Hf1 O8 Zr3 (space group #25), under biaxial strain of +1.6% in the (100) plane; r²SCAN; average volume per atom 11.4 A^3/atom
Nb8C3N5 (space group Amm2), +1.5% uniaxial strain along [010]; MACE-MPA-0 (machine-learned potential); average volume per atom 11.3 A^3/atom
Rb2SnGeBr6 (space group P4/mmm); GGA-PBEsol; average volume per atom 35.3 A^3/atom
Co2 Ni1 Pt1 (space group #99); PET-OMat-S (machine-learned potential); average volume per atom 12.2 A^3/atom
Mg3MnZn2O6 (space group P3m1), P3m1 order with 12% unlike pairs; SevenNet-0 (machine-learned potential); average volume per atom 12.6 A^3/atom
Cs1 Li1 O6 Ta2 (space group #225); GGA-PBE; average volume per atom 13.3 A^3/atom
As1 Ga2 In2 P3 (space group #160); PET-OMat-S+D3(BJ) (machine-learned potential); average volume per atom 23.6 A^3/atom
In1 K1 O7 P2 (space group #5); GGA-PBEsol; average volume per atom 16.1 A^3/atom; vs experiment: In1 K1 O7 P2 (P21/c): volume = 14.16 Å³/atom (293 K, diffraction)
Ca1 Hf2 O6 Sr1 (space group #44); LDA; average volume per atom 12.7 A^3/atom
beta-Hg; PET-OMat-S (machine-learned potential) (remark: doubtful: it relaxed to a cell whose proportions differ from the given one's by over 8%); average volume per atom 30.1 A^3/atom; vs experiment: Hg (P21/c): volume = 45.13 Å³/atom (diffraction)
Ba1 La1 Mn1 O4 (space group #39); PBE+U; average volume per atom 14.8 A^3/atom
Fe1 Ni3 (space group #12), under biaxial strain of +0.5% in the (001) plane; MACE-MPA-0 (machine-learned potential); average volume per atom 11.2 A^3/atom; vs experiment: unstrained Fe1 Ni3 (Pm-3m): volume = 11.14 Å³/atom (diffraction)
Al3 As1 P2 (space group #44); GFN1-xTB (tight binding); average volume per atom 21.4 A^3/atom
rock-salt LiCl, under biaxial strain of +1.5% in the (110) plane; PBE+D4; average volume per atom 17.0 A^3/atom; vs experiment: unstrained LiCl (Fm-3m): volume = 17.00 Å³/atom (diffraction)
Hf3ZrO8 (space group P-42m), -0.5% biaxial strain in the (001) plane; GGA-PBEsol; average volume per atom 10.8 A^3/atom
Ge3 Hf1 O8 (space group #3); MACE-MPA-0 (machine-learned potential); average volume per atom 10.2 A^3/atom
2H-AlN, +1% [0001] uniaxial strain; MEAM (force field); average volume per atom 10.5 A^3/atom; vs experiment: unstrained AlN (P63mc): volume = 10.43 Å³/atom (diffraction)
Mg1 O4 Zn3 (space group #156), under biaxial strain of +2.4% in the (11-20) plane; GGA-PBEsol; average volume per atom 12.1 A^3/atom
Pb2 Se4 Si1 (space group #14), +3% [001] uniaxial strain; MACE-MPA-0 (machine-learned potential); average volume per atom 31.2 A^3/atom; vs experiment: unstrained Pb2 Se4 Si1 (P21/c): volume = 27.97 Å³/atom (diffraction)
Zr2TiTaSi8 (space group P2); GGA-PBEsol; average volume per atom 15.1 A^3/atom
P2 Ru3 Ta3 (space group #6); LDA; average volume per atom 14.7 A^3/atom
geikielite (MgTiO3) (space group #148); SevenNet-0 (machine-learned potential); average volume per atom 10.5 A^3/atom; vs experiment: volume = 10.25 Å³/atom (diffraction)
C1 Hf1 Si1 W1 (space group #160), under biaxial strain of +1.6% in the (0001) plane; r²SCAN; average volume per atom 14.5 A^3/atom
tetragonal Ru2Si3; GGA-PBE; average volume per atom 14.1 A^3/atom; vs experiment: volume = 13.47 Å³/atom (diffraction)
rock-salt CdS; SevenNet-l3i5 (machine-learned potential); average volume per atom 20.9 A^3/atom; vs experiment: CdS (F-43m): volume = 24.81 Å³/atom (diffraction)
rock-salt ScN (space group Fm-3m), +2% biaxial strain in the (001) plane; GGA-PBE; average volume per atom 11.9 A^3/atom; vs experiment: unstrained ScN (Fm-3m): volume = 10.94 Å³/atom (diffraction)
O9 Pb1 Sr2 Ti3 (space group #123); r²SCAN; average volume per atom 12.1 A^3/atom
alpha-TeVO4, +4.5% [100] uniaxial strain; PET-OMat-S (machine-learned potential); average volume per atom 13.7 A^3/atom; vs experiment: unstrained TeVO4 (P21/c): volume = 13.41 Å³/atom (diffraction)
K2 O4 Pb1 Si1 (space group #47); PBE+D3(BJ); average volume per atom 15.1 A^3/atom
příbramite (CuSbSe2) (space group Pnma), -2.4% biaxial strain in the (010) plane; GGA-PBE; average volume per atom 23.8 A^3/atom
Cu4 Ni3 (space group #139), at 4 GPa; GGA-PBEsol; average volume per atom 10.7 A^3/atom
Ba2 La1 O6 Ta1 (space group #12), under biaxial strain of +1% in the (001) plane; GGA-PBEsol; average volume per atom 16.1 A^3/atom